monoclinic KRe₃O₂N₄ (Cm, no. 8) by r2SCAN+rVV10 → atomic volume 14.0 Å^3/atom
KNd2NbO6 (C2/m) by HSE06 (remark: 4f levels left out) → computed bandgap 5.17 eV
tetragonal silver gold bromide AgAuBr₄ (I4/mcm, no. 140) by r2SCAN+rVV10 → heat of formation -0.23 eV/atom
trigonal KNaAs₂Te₂O₁₂ (P-3, no. 147) by r2SCAN+rVV10 → theoretical density 4.60 g/cm³, decomposition energy (negative if stable) 0 meV atom⁻¹, cohesive energy (E_coh) 4.08 eV/atom
MnCrO4 (P-421m) by r2SCAN+U → atomic volume 9.3 Å^3/atom [observed: MnCrO4 (Cmcm): volume = 12.84 Å³/atom (298 K, diffraction)]
rhombohedral yttrium uranium oxide Y₂UO₅ (R-3m, no. 166) by r2SCAN → heat of formation -3.74 eV/atom
tetragonal WOCl₃ (P4₂nm, no. 102) by HSE06 → computed bandgap 1.31 eV
Hf6CuGa2 (P-62m) by r2SCAN → atomic volume 19.4 Å^3/atom
cubic MgAuGa intermetallic (F-43m, no. 216) by r2SCAN → theoretical density 8.13 g/cm³, decomposition energy (negative if stable) 21 meV atom⁻¹, cohesive energy (E_coh) 3.08 eV/atom, density of states at the Fermi level 0.37 per eV per atom
rhombohedral lanthanum aluminum arsenide La₆Al₂As₇ (R-3, no. 148) by r2SCAN → atomic volume 27.8 Å^3/atom
hexagonal EuAu₅ intermetallic (P6/mmm, no. 191) by r2SCAN → theoretical density 14.97 g/cm³, decomposition energy (negative if stable) -3 meV atom⁻¹, cohesive energy (E_coh) 3.69 eV/atom, density of states at the Fermi level 0.41 per eV per atom
tetragonal sodium manganese germanide NaMn₂Ge₂ (I4/mmm, no. 139) by r2SCAN → magnetic moment per atom 0.00 μ_B/atom